Calculated properties

We ran r²SCAN on MnAl (space group Pm-3m) (+0.75% uniaxial strain along [111]) (remark: doubtful) and found that its atomic volume is 13.9 Å3/atom.

When YP (yttrium phosphide) (space group Fm-3m) is calculated with MS-B86bl, the atomic volume is 23.1 Å3/atom. Experiment gives YP (Fm-3m) a volume of 22.57 Å³/atom (diffraction).

When CoPtFe3Mn (space group Pmm2) is calculated with r²SCAN (remark: doubtful), the atomic volume is 12.9 Å3/atom.

We ran r²SCAN on ordered Mg0.5Hg0.5Se (space group C2/m) and found that its atomic volume is 22.3 Å3/atom.

We ran GGA-PBEsol on Bi2Zn2Cd (space group P-3m1) and found that its atomic volume is 25.3 Å3/atom.

We ran GFN1-xTB (tight binding) on W2Se (space group C2/m) and found that its atomic volume is 18.9 Å3/atom.

When GaFe5 (space group C2/m) (no spin) is calculated with r²SCAN, the atomic volume is 10.5 Å3/atom.

When Ge6Se5Te (space group C2/m) (-1.5% uniaxial strain along [100]) is calculated with GGA-PBEsol, the atomic volume is 22.0 Å3/atom.

We ran r²SCAN on IrLaAs (space group I41md) and found that its atomic volume is 22.2 Å3/atom.

We ran SCAN on CeCu2Si2 (space group I4/mmm) and found that its atomic volume is 15.8 Å3/atom. Experimentally, it has a volume of 16.59 Å³/atom (198 K, diffraction).

We ran GGA-PBEsol on Ag7YO12 (space group Im-3) and found that its atomic volume is 11.7 Å3/atom.

We ran GGA-PBEsol on FeIr6Cu (space group P4/mmm) (-1.2% uniaxial strain along [110]) and found that its atomic volume is 13.4 Å3/atom.